Calculations on the (10-10) surface of MoNi3 [P63/mmc] (4.3 Å film) with GGA-PBEsol yield a workfunction of 4.90 eV. With r²SCAN, we obtain for a (100)-oriented surface of tetragonal Sc5Al3 [I4/mmm] (film thickness 8.7 Å) a workfunction of 3.43 eV. Calculations on phosphorus incorporated on the arsenic sublattice (PAs) in hexagonal Ti4AuAsN2 [P-6m2] (1 out of 4) with rMS-RPBEl yield a DOS near EF (about ±0.4 eV) of 0.463 states/eV per atom. With r2SCAN+rVV10, we obtain for orthorhombic Zr2TiPt2NiGe3 [Imm2] a directionally averaged hole effective mass (harmonic mean) of 0.498 m_0 and an excess enthalpy over a mechanical mixture of Imm2 Ti3Pt2NiGe3 and Imm2 Zr3Pt2NiGe3 of 14.86 meV atom⁻¹. Calculations on the (110) surface of AgZnGa [I4mm] (12.2 Å film) with r²SCAN yield a DOS near EF (about ±0.2 eV) of 0.280 states/eV per atom. Calculations on a neutral vacant indium site (VIn) in cubic YNi4In [F-43m] (24-atom host supercell) with r²SCAN yield a DOS near EF (about ±0.4 eV) of 0.792 states/eV per atom. With r²SCAN, we obtain for orthorhombic HfWTi2O8 [Cmmm] a DOS near EF (about ±0.4 eV) of 0.541 states/eV per atom. With GGA-PBEsol, we obtain for a neutral Zn vacancy in TiCoNiZn [F-43m] (32-atom cell, from the pure elements) an E_form of 2.49 eV. With HSE06, we obtain for a neutral vacant magnesium site (VMg) in orthorhombic CsMgAgS2 [Cmme] (30-atom host supercell) a calculated largest energy gap near the Fermi level of 2.909 eV, a calculated E_LUMO − E_HOMO of 0.000 eV and a highest spin magnetic moment among all atomic sites of 0.373 μB. Calculations on monoclinic Te6AsP7 [Pm] with r2SCAN+D3(BJ) yield a calculated band gap Eg of 0.00 eV. With HSE06, we obtain for a neutral vacant boron site (VB) in tetragonal W3B2 [P4/mbm] (30-atom host supercell) a DOS near EF (about ±0.4 eV) of 0.347 states/eV per atom. Calculations on orthorhombic ZnSiO3 [Pnma] with GW (G₀W₀@r2SCAN) yield a calculated band gap Eg of 6.31 eV. With LDA, we obtain for orthorhombic Ba3SrMg4Ag4 [Amm2] (remark: doubtful: it includes the strain energy of another functional's geometry) an excess enthalpy over a mechanical mixture of I4/mmm BaMgAg and I4/mmm SrMgAg of 0.100 meV atom⁻¹. With GGA-PBEsol, we obtain for the (110) surface of ZrAlMoN3 [I4mm] (4.3 Å film) a calculated band gap Eg of 0.00 eV. Calculations on Sc4Ni6SnGe3 [Pm] with MACE-MPA-0 (machine-learned potential) yield a shear sound speed (polycrystalline) of 2.681 km/s and a θD from the mean sound velocity of 358.5 K. With HISS, we obtain for a (110)-oriented surface of orthorhombic YPd2Ga [Pnma] (film thickness 7.6 Å) a workfunction of 3.94 eV. With HSE06, we obtain for rhombohedral KPrS2 [R-3m] a net magnetic moment μ of 0.50 μ_B/atom. Calculations on tetragonal Cs2PdI2Br4 [I4/mmm] with r²SCAN yield an a-axis length of 8.567 Å and a c-axis lattice parameter of 9.028 Å. As measured, it has a = 8.49, c = 9.085 Å (diffraction). Calculations on I substituting for Te in In2Te [P-3m1] (1 in 9) with AM05 (remark: doubtful) yield a DOS near EF (about ±0.4 eV) of 0.275 states/eV per atom. With r2SCAN+SOC, we obtain for tetragonal Ag4Cu3 [I4mm] (remark: doubtful: it includes the strain energy of another functional's geometry) an E_f of 0.08 eV/atom. With r²SCAN, we obtain for RbKCl2 [Fm-3m] a calculated minimum direct band gap of 5.910 eV. With GGA-PBEsol, we obtain for trigonal Ba8CaSe3Te6 [P31m] a directionally averaged hole effective mass (harmonic mean) of 0.406 m_0 and an excess enthalpy over a mechanical mixture of P-3m1 Ca3SeTe2 and P-3m1 Ba3SeTe2 of 17.53 meV atom⁻¹. With HSE06, we obtain for a neutral vacant sulfur site (VS) in tetragonal Hg4SSe2Te [I-42m] (32-atom host supercell) a calculated largest energy gap near the Fermi level of 0.673 eV and a calculated E_LUMO − E_HOMO of 0.673 eV. Calculations on the (010) surface of AuAsTe [Cm] (6.0 Å film) with GGA-PBEsol yield a nearest-neighbor distance averaged over all atoms of 2.561 Å, a z_max − z_min of the slab's atomic positions of 3.928 Å and a shortest interatomic contact of 2.470 Å.